{"compound": "Mg2SnGeSe6", "space_group": "R3, rhombohedral", "method": "HSE12s", "mean atomic volume [Å3/atom]": 23}
{"compound": "Ba2LaSbO6", "space_group": "C2/m, monoclinic", "system": "on the lattice of Ba2LaBiO6", "method": "PBEsol+D3", "theoretical VBM–CBM gap [eV]": 3.1}
{"compound": "Sn5GeSi3C3", "space_group": "Cm, monoclinic", "method": "CHGNet 0.3.0 (machine-learned potential)", "mean atomic volume [Å3/atom]": 20}
{"compound": "Sn3Te5Se", "space_group": "R3, rhombohedral", "method": "rVV10", "enthalpy of formation [eV atom⁻¹]": -0.1}
{"compound": "MgAl2Si2", "space_group": "P-3m1, trigonal", "method": "HSE06", "electronic density of states near the Fermi level (within about 0.2 eV) [states/eV per atom]": 0.082}
{"compound": "Li5AgCu4", "space_group": "Cmmm, orthorhombic", "method": "r2SCAN", "crystallographic density D_x [g/cc]": 4.799, "average nearest-neighbor distance [Å]": 2.577, "a [Å]": 3.737, "unit cell dimension b [Å]": 19.66, "c-axis lattice parameter [Å]": 3.737, "mean Ag–neighbor distance (12 nearest neighbors) [Å]": 2.822}
{"compound": "Ge3As4", "space_group": "P-43m", "method": "PET-OMat-S (machine-learned potential)", "mean atomic volume [Å3/atom]": 24}
{"compound": "Hf2PdCu", "space_group": "P4/mmm", "method": "WC", "enthalpy of formation [eV atom⁻¹]": -0.4}
{"compound": "Hf2VS3Se3", "space_group": "P3m1, trigonal", "method": "rVV10", "min. optical phonon freq. at Γ (imag. as negative) [cm⁻¹]": -167.8}
{"compound": "BaAg2SiSe4", "space_group": "I-42m", "method": "PBEsol", "enthalpy of formation [eV atom⁻¹]": -0.8}
{"compound": "chalcopyrite ZnSiP2", "space_group": "I-42d", "system": "-1% biaxial strain in the (100) plane", "observed": "unstrained ZnSiP2 (I-42d): smallest direct gap = 2.96 eV (298 K)", "method": "HSE06", "theoretical E_g (direct) [eV]": 1.905}
{"compound": "K2AcScSe4", "space_group": "P2/m, monoclinic", "method": "r2SCAN", "crystallographic density D_x [g/cc]": 4.523, "average nearest-neighbor distance [Å]": 2.971, "a [Å]": 7.461, "unit cell dimension b [Å]": 4.296, "c-axis lattice parameter [Å]": 8.018, "lattice angle β of the conventional cell [deg]": 107.9}
{"compound": "LaCuAl2Ga", "space_group": "I4mm", "system": "-1.5% biaxial strain in the (001) plane", "method": "rMS-RPBEl", "theoretical VBM–CBM gap [eV]": 0.0}
{"compound": "MoRu3Ge2", "space_group": "P4/mmm, tetragonal", "method": "rSCAN", "mean atomic volume [Å3/atom]": 14}
{"compound": "WZ AlAs", "system": "at 4 GPa", "observed": "AlAs (zinc blende, F-43m) at ambient pressure: highest zone-centre phonon = 363 cm⁻¹ (Raman)", "method": "PBEsol", "remark": "without LO-TO splitting", "highest phonon wavenumber at q = 0 (without LO–TO splitting) [cm⁻¹]": 379}
{"compound": "Sr2ScTaO6", "space_group": "P4/mmm", "method": "r2SCAN+D3(BJ)-ATM", "mean atomic volume [Å3/atom]": 13}
{"compound": "Ni3PdC", "space_group": "Pm-3m, cubic", "method": "N12", "min. optical phonon freq. at Γ (imag. as negative) [cm⁻¹]": -60.65}
{"compound": "In3P2As", "space_group": "C222, orthorhombic", "method": "r2SCAN+SOC", "theoretical E_g (direct) [eV]": 0.642}
{"compound": "Sr3SeO6", "space_group": "R-3, rhombohedral", "method": "PBEsol", "hole effective mass m_h* harmonically averaged over directions [m_0]": 2.185, "G_VRH [GPa]": 35.32, "Young's modulus E in the Hill approximation [GPa]": 95.90, "elastic stiffness constant C11 [GPa]": 182.9, "elastic stiffness constant C12 [GPa]": 82.90}
{"compound": "GaAsO4", "space_group": "I-4, tetragonal", "system": "on the lattice of GaVO4", "method": "SCAN", "theoretical VBM–CBM gap [eV]": 3.5}
{"compound": "YRuGe3", "space_group": "I4mm, tetragonal", "method": "LDA", "electronic density of states near the Fermi level (within about 0.2 eV) [states/eV per atom]": 0.346}
{"compound": "LaCN2I", "space_group": "P21/m", "method": "r2SCAN", "remark": "doubtful", "hole effective mass m_h* harmonically averaged over directions [m_0]": 0.628}
{"compound": "InGa3Sb4", "space_group": "Pm, monoclinic", "method": "PBEsol", "incompressibility [GPa]": 48}
{"compound": "TaZr3C2N2", "space_group": "Cmmm, orthorhombic", "method": "PBEsol", "incompressibility [GPa]": 279}